r2SCAN predicts that Ti$_{4}$RuPd in P4/mmm, No. 123 has an average volume per atom of 15.5 Å^3/atom.

PBEsol predicts that In$_{2}$PTe in P4/mmm, No. 123 has a mean density of states in a window of roughly ±0.4 eV centred on E$_{F}$ of 0.289 states/eV per atom and a maximum zone-centre phonon frequency ω$_{max}$ of the modelled cell of 192.5 cm⁻¹.

r2SCANh gives Sr$_{3}$Sc$_{2}$O$_{5}$Te in P4/mmm, No. 123 a calculated energy gap of 3.27 eV.

r2SCAN predicts that YCo$_{2}$SiAs in I4mm, No. 107 (keeping the YCo$_{2}$SiP lattice) has a total magnetic moment per atom of 0.26 μB per atom.

PET-MAD-S 1.6 (machine-learned potential) gives Al2LaPtGa in I4mm a G$_{H}$ of 38.31 GPa, a Hill-averaged Young's modulus of 98.94 GPa, a C$_{11}$ of 124.7 GPa, a C$_{12}$ of 38.57 GPa, a C$_{13}$ of 65.03 GPa and a C$_{33}$ of 130.9 GPa.

DSH gives CsBr in P6$_{3}$/mmc, No. 194 a calculated energy gap of 7.63 eV. As measured, CsBr (Pm-3m) has a band gap of 7.3 eV.

MS0 gives cubic diamond (C) (-1.2% [111] uniaxial strain) a calculated energy gap of 5.06 eV. Experimentally, unstrained C (diamond, Fd-3m) has a band gap of 5.5 eV.

PBEsol+SOC predicts that Cu2Sb-type MnAlGe in P4/nmm, No. 129 has a mean density of states in a window of roughly ±0.2 eV centred on E$_{F}$ of 0.453 states/eV per atom, a maximum spin magnetic moment on a single atom of 2.127 μ_B and a maximum absolute site-resolved orbital moment m$_{orb}$ of 0.023 μ_B. In experiments on it, the ordered moment is 1.7 μB (Cu2Sb type, for Mn, M(I) site).

PBEsol gives MnFeCoSn in Pmmm, No. 47 an average volume per atom of 13.2 Å^3/atom.

r2SCAN gives Lu$_{3}$GaC in Pm$\bar{3}$m, No. 221 a mean density of states in a window of roughly ±0.2 eV centred on E$_{F}$ of 0.098 states/eV per atom.

PBEsol predicts that CsAuTe in Cmcm (remark: without LO-TO splitting) has a highest-frequency Γ mode without LO–TO splitting of 193 cm⁻¹.

CHGNet 0.3.0 (machine-learned potential) predicts that Ag in Fm$\bar{3}$m, No. 225 (+1.6% [111] uniaxial strain) has an average volume per atom of 18.0 Å^3/atom. In experiments on unstrained Ag (Fm-3m), the volume is 17.06 Å³/atom (diffraction).

r2SCAN predicts that Zn$_{2}$Al in P$\bar{3}$m1, No. 164 has an average volume per atom of 15.0 Å^3/atom.

r2SCAN gives FeV in Pm-3m (-3% biaxial strain in the (001) plane, other dimensions held) (remark: doubtful) a total magnetic moment per atom of 0.42 μB per atom. When unstrained FeV (Pm-3m) is measured, the saturation moment per atom is 0.41 μB (saturation magnetisation).

PET-MAD-S 1.6+D3(BJ) (machine-learned potential) predicts that FrTl$_{2}$NbS$_{4}$ in I$\bar{4}$2m, No. 121 (+0.8% [110] uniaxial strain) has an average volume per atom of 31.3 Å^3/atom.

r2SCAN gives HfRu$_{2}$Si$_{2}$ in I4/mmm, No. 139 an average volume per atom of 15.3 Å^3/atom.

MS-B86bl gives CoPd$_{3}$Si$_{8}$ in Pm$\bar{3}$m, No. 221 an average volume per atom of 15.0 Å^3/atom.

PBEsol predicts that Nb$_{5}$Cr in Cmmm, No. 65 has an average volume per atom of 16.5 Å^3/atom.

PBEsol predicts that VPd2Zn in P4/mmm (on the lattice of VPd2Au) has a mean density of states in a window of roughly ±0.2 eV centred on E$_{F}$ of 0.630 states/eV per atom, a mean Fermi velocity ⟨v$_{F}$⟩ of 4.157 10⁵ m/s, a Drude ħω_p (rms average over x, y and z) of 4.744 eV, an unscreened plasma energy in the basal plane of 4.680 eV, a c-axis Drude plasma frequency of 4.869 eV and a ρ × λ (directional average) of 10.92 10⁻¹⁶ Ω m².

r2SCAN+D3(BJ) gives trigonal Se in P3121 (+4.5% biaxial strain in the (0001) plane) a total energy per atom referenced to zero strain of 5.370 meV/atom and an average in-plane stress (tensile positive) of 0.708 GPa.

r2SCAN+D3(BJ) gives ordered Sr$_{0.25}$Ca$_{0.75}$S in P4/mmm, No. 123 an average volume per atom of 23.9 Å^3/atom.

PBEsol gives Ag$_{2}$Ga$_{3}$ in P$\bar{3}$m1, No. 164 an average volume per atom of 18.3 Å^3/atom.

MACE-MPA-0 (machine-learned potential) predicts that TaSnSe$_{2}$ in P$\bar{6}$m2, No. 187 (-1.5% [1$\bar{1}$00] uniaxial strain) has a lowest Γ-point phonon frequency excluding acoustic modes (imaginary reported as negative) of 26.02 cm⁻¹.

HISS predicts that TiVN in P4/nmm, No. 129 has a calculated energy gap of 0.00 eV.